Calculated properties

[PET-OMat-S (machine-learned potential)] Al3PAs2 [I-4m2], at 3 GPa: average lattice thermal conductivity at room temperature = 46.03 W/m-K, κL (⊥ c, 300 K) = 49.61 W/m-K, phonon thermal conductivity along the c-axis at room temperature = 38.86 W/m-K, average lattice thermal conductivity of the isotopically pure crystal at room temperature = 46.03 W/m-K
[LAK] RbCdYCl6 [P312]: effective mass of electrons = 0.67 m0
[optB88-vdW] ordered TiPtNiIn₀.₅Al₀.₅ [No. 115], at 9 GPa: volume = 14.3 Å^3/atom
[TPSS] Al4AsSb3 [Pmm2]: effective mass of electrons = 0.18 m0
[DD-r²SCANH] Ba2CaWO6 [C2/m], -1% uniaxial strain along [001]: calculated Eg (direct) = 5.296 eV [observed: unstrained Ba2CaWO6 (I4/m): band gap = 3.6 eV (powder, diffuse reflectance)]
[DFT-LDA] chalcopyrite ZnSnN2 [I-42d], at 5 GPa: minimum optical phonon frequency ω_min at the Γ point (imaginary modes negative) = 135.6 cm^-1
[r²SCAN+D3(BJ)] Sb₂AsS₂ [No. 12]: lattice parameter a = 10.87 angstrom, b-axis lattice constant = 3.945 angstrom, lattice constant c = 12.53 angstrom, ρ_calc = 5.199 g cm⁻³, mean nearest-neighbour distance = 2.459 angstrom, conventional unit-cell parameter β = 114.5 deg [observed: density = 5.21 g/cm³ (pääkkönenite, calculated from X-ray cell)]
[mBEEF] Pd, +1.6% biaxial strain in the (110) plane: volume = 14.9 Å^3/atom [observed: unstrained Pd (Fm-3m): volume = 14.75 Å³/atom (diffraction)]
[PBEsol+DMFT] MoPt₃Zn₂ [No. 123]: maximum PM-phase persistent d-shell moment = 0.136 μ_B, maximum instantaneous local moment of a d shell = 1.788 μ_B, quasiparticle mass renormalisation = 1.069
[DFT (PBEsol)] BaSrPtGe [R3m]: intrinsic resistivity at 300 K = 63.5 μΩ·cm
[r2SCAN meta-GGA] Mo₂Cr₃Fe [No. 166], at 4 GPa: minimum optical phonon frequency ω_min at the Γ point (imaginary modes negative) = 129.3 cm^-1
[DFT (PBEsol)] Au₂CdI₄ [No. 111], on the lattice of Ag2CdI4: minimum optical phonon frequency ω_min at the Γ point (imaginary modes negative) = 10.95 cm^-1